formula, symmetry, case, method, remark, result, expt.
Ag₂MoTe₄, I-42m, -, r2SCAN+rVV10, -, mean electron effective mass 0.61 m_e, -
Ti₂HfZrRh₁₂, I4/mmm, -, PET-OMat-S (machine-learned potential), -, volume 14.8 Å³/atom, -
PbZrS₃, Pm-3m, -, LDA (VWN), doubtful, mean electron effective mass 0.25 m_e, -
BaSrP₂F₁₀, Imm2, -, DFT (r2SCAN), -, density 3.565 g/cm³; mean distance to the nearest neighbour 1.923 Å; lattice constant a 4.689 Å; lattice constant b 12.63 Å; lattice constant c 7.500 Å; mean distance from the P site to its 4 nearest neighbours 1.708 Å, -
beta-Sn, I41/amd, +4.5% shear strain between [110] and [001], DFT (r2SCAN), -, density of states within about 0.2 eV of the Fermi level 0.447 states/eV per atom; mean Fermi velocity 13.12 10⁵ m/s; energy relative to the unstrained cell 4.195 meV/atom; shear stress 1.128 GPa, -
NpAsSe, P4/nmm, -, DFT-PBEsol, -, lattice constant a 3.911 Å; lattice constant c 8.170 Å; density 10.39 g/cm³; mean distance to the nearest neighbour 2.821 Å, "a = 3.972, c = 8.584 Å (ZrSiS type)"
V3Si2C2N3, R3m, -, N12, doubtful: it includes the strain energy of another functional's geometry, formation energy -0.45 eV/atom, -
Hf₄Se₅S₃, Pm, -, r2SCAN+rVV10, -, volume 24.6 Å³/atom, -
SbPbF₇, P-1, at 2 GPa, r2SCAN+rVV10, -, mean electron effective mass 1.08 m_e, -
C₉H₁₁ClN₂O, P-1, at 0.5 GPa, HSE06+D3, -, lattice constant a 7.017 Å; lattice constant b 8.775 Å; lattice constant c 8.778 Å; density 1.429 g/cm³; mean distance to the nearest neighbour 1.127 Å; shortest distance from O to its first shell of neighbours 0.978 Å, "C9H11ClN2O (P-1): a = 7.275, b = 8.882, c = 9.323 Å (single crystal, 293 K, single-crystal X-ray diffraction, on the paper's own axes)"
C27H22N2O, P-1, at 2 GPa, non-SCC DFTB+LJ (tight binding), doubtful, hole mass (harmonic mean over directions) 7.930 m_e, -
Mn₂FeAl₃, P4/mmm, -, PET-OMat-S (machine-learned potential), -, shear modulus (Hill average) 61.72 GPa; Young's modulus (Hill average) 158.4 GPa; elastic constant C11 240.8 GPa; elastic constant C12 96.68 GPa; elastic constant C13 120.0 GPa; elastic constant C33 107.7 GPa, -
Zr₃Ir, Pm-3n, -, MACE-MPA-0 (machine-learned potential), -, lowest optical phonon at the zone centre (negative if imaginary) 39.66 cm⁻¹, -
In₄BiAs₂Sb, C222, C222 order, DFT-PBEsol, -, formation energy -0.07 eV/atom, -
Rh₃Te₄, R-3m, -, OFR2, -, density of states within about 0.2 eV of the Fermi level 0.772 states/eV per atom, -
Cu2HgTiS4, I-42m, +2.25% uniaxial strain along [100], DFT (LDA), doubtful: the gap is so narrow that the bands may be inverted, mean electron effective mass 0.65 m_e, -
V₄CrRu, P4/mmm, -, MACE-MPA-0 (machine-learned potential), -, shear modulus (Hill average) 95.16 GPa; Young's modulus (Hill average) 251.4 GPa; elastic constant C11 400.1 GPa; elastic constant C12 141.9 GPa; elastic constant C13 159.5 GPa; elastic constant C33 386.1 GPa, -
SrMg₂Hg₆, Immm, -, hybrid DFT (HSE06), -, computed band gap 0.00 eV, -
NaAuS2, Cmcm, -, PET-OMat-S (machine-learned potential), -, formation energy -0.48 eV/atom, -
Ga₄SbBi₃, P-43m, -, DFT-PBEsol, -, volume 30.9 Å³/atom, -
Sc₄Ir₃Pd, Cmmm, -, TASK, -, density of states within about 0.2 eV of the Fermi level 0.304 states/eV per atom, -
Pb₂Sn₆Se₇S, Cm, -2% biaxial strain in the (010) plane, r2SCAN+rVV10, -, "hole mass (harmonic mean over directions) 0.146 m_e; energy relative to the unstrained cell 4.278 meV/atom; mean in-plane stress, positive in tension -1.277 GPa", -
L21 MnCo₂Sn, -, "+1.5% biaxial strain in the (111) plane, other dimensions held", DFT (r2SCAN), -, computed band gap 0.00 eV, -
Th4N2Bi2SO, C222, +1.5% biaxial strain in the (100) plane, LAK, -, computed band gap 0.44 eV, -
AgScS₂, P3m1, -, B3LYP, -, volume 22.0 Å³/atom, -
C₁₂H₁₆HgN₂S₈, C2/m, -, PET-OMAD-S+D3(BJ) (machine-learned potential), without LO-TO splitting, highest zone-center phonon frequency 3086 cm-1, -
C₂Si₃, Imma, at 1.5 GPa, DFT (r2SCAN), -, volume 12.2 Å³/atom, -
TiPdSi2, Pmmm, -, DFT-PBEsol, -, bulk modulus 166 GPa, -
Mg₆S₅Se, C2/m, -, DFT (r2SCAN), -, hole mass (harmonic mean over directions) 0.510 m_e; shear modulus (Hill average) 55.79 GPa; Young's modulus (Hill average) 135.2 GPa; Poisson's ratio (Hill average) 0.212; longitudinal speed of sound in a polycrystal 7.175 km/s, -
WCrSi₄C₆, P3m1, +0.8% biaxial strain in the (0001) plane, SevenNet-l3i5 (machine-learned potential), -, "energy relative to the unstrained cell 1.614 meV/atom; mean in-plane stress, positive in tension 2.918 GPa", -
K₂TeBrCl₅, I4mm, +2.4% uniaxial strain along [100], WC, -, computed smallest direct gap 2.574 eV, -
C17H22B10, P-1, at 1 GPa, TASK, -, computed smallest direct gap 2.467 eV, -